Simulation summary

## RuFe₂Pd (P4/mmm), at 2 GPa
MACE-MPA-0 (machine-learned potential) results
atomic volume: 14 Å³/atom

## AgCuHgI₄ (P222), biaxially strained by +2.4% in the (100) plane
PBE results
lattice parameter a: 6.095 Å
lattice parameter b: 6.575 Å
lattice parameter c: 6.693 Å
ρ: 5.445 g/cm³
mean nearest-neighbour distance: 2.708 Å
shortest Cu–neighbor distance in the first coordination shell: 2.638 Å

## WO3 (P4/nmm), -4.5% biaxial strain in the (110) plane, other dimensions held
GW (G0W0@PBE) results
calculated energy gap: 1.2 eV
measured: WO3 (P21/c): band gap = 2.7 eV (n-type)

## WSSe (P-6m2), +1.5% biaxial strain in the (0001) plane
PBE0@PBE results
calculated energy gap: 1.6 eV
measured: WSSe (P3m1): optical gap = 1.9 eV (film, 1 layer, 0 K, photoluminescence)